Computed values

Li2Al2S3Se (space group C2, monoclinic); DFT (r2SCAN) (remark: doubtful); reciprocal of the direction-averaged inverse hole effective mass: 0.770 m_0
ScTlTe3 (space group Cmc21, orthorhombic); optB88-vdW; near-Fermi-level density of states (DOS, window half-width ≈ 0.2 eV): 0.125 states/eV per atom
IrPb (space group Cmcm); HSEsol+SOC; V/N: 20.2 A^3/atom; vs expt.: IrPb (P63/mmc): volume 19.21 Å³/atom (diffraction)
Hf2ZrPbO8 (space group I-4, tetragonal); DFT-PBEsol; shear modulus (VRH average): 50.83 GPa; VRH Young's modulus: 139.8 GPa; ω_max(Γ) of the simulation cell: 673.6 1/cm; Poisson's ratio (Voigt–Reuss–Hill average): 0.375; longitudinal wave speed c_L in a polycrystal: 5.191 km s⁻¹; transverse sound velocity v_t of the polycrystalline aggregate: 2.321 km s⁻¹
Ti2TaSb (space group P4/mmm, tetragonal); DFT (r2SCAN); phonon resistivity ρ_ph perpendicular to c at T = 300 K: 27.72 μΩ·cm; phonon-induced electrical resistivity in the c direction at 300 K: 20.23 μΩ·cm; λ_ep: 0.297; electron mean free path λ (300 K): 5.805 nm
Cu2Ni3Sn2 (space group R-3m, rhombohedral); hybrid DFT (HSE06); near-Fermi-level density of states (DOS, window half-width ≈ 0.2 eV): 0.364 states/eV per atom
Lu5YO9 (space group P31m, trigonal); SevenNet-0 (machine-learned potential); second-order elastic constant C44: 77.10 GPa; Poisson's ratio (Voigt–Reuss–Hill average): 0.390; longitudinal wave speed c_L in a polycrystal: 4.717 km s⁻¹; transverse sound velocity v_t of the polycrystalline aggregate: 2.001 km s⁻¹; Debye temperature Θ_D from the average sound velocity: 287.2 K
LiIrSe2 (space group P-3m1, trigonal); GAM (remark: doubtful); ε(0): 21.9
ZrSc5C3 (space group Cm, monoclinic); r2SCAN+rVV10; near-Fermi-level density of states (DOS, window half-width ≈ 0.4 eV): 0.620 states/eV per atom; mixing enthalpy with respect to R-3m Sc2C and R-3m Zr2C: 0.638 meV/atom
Ni2HfAs2 (space group P-3m1, trigonal); DFT (LDA) (remark: doubtful: it includes the strain energy of another functional's geometry); enthalpy of formation: -0.61 eV atom⁻¹
Sc3InO4Cl2Br2 (space group Fmm2, orthorhombic); rVV10; enthalpy of formation: -2.67 eV atom⁻¹
Ca3MgCu2 (space group P4/mmm), -0.5% biaxial strain in the (100) plane; hybrid DFT (HSE06) (remark: without LO-TO splitting); highest phonon wavenumber at q = 0 (without LO–TO splitting): 198 1/cm
Ba4Zr3PbO12 (space group Im-3m); r2SCANh; V/N: 14.9 A^3/atom
BaSrAgBi (space group F-43m); PET-OMAD-S (machine-learned potential); enthalpy of formation: -0.62 eV atom⁻¹
Sb4SSe3Te2 (space group R3m, rhombohedral); MACE-MPA-0+D3(BJ) (machine-learned potential); V/N: 27.3 A^3/atom
Ti2NiB2 (space group P4/mbm, tetragonal); DFT-PBEsol; near-Fermi-level density of states (DOS, window half-width ≈ 0.2 eV): 0.650 states/eV per atom; shear modulus (VRH average): 160.1 GPa; VRH Young's modulus: 389.9 GPa; second-order elastic constant C11: 414.3 GPa; second-order elastic constant C12: 87.63 GPa; second-order elastic constant C13: 180.3 GPa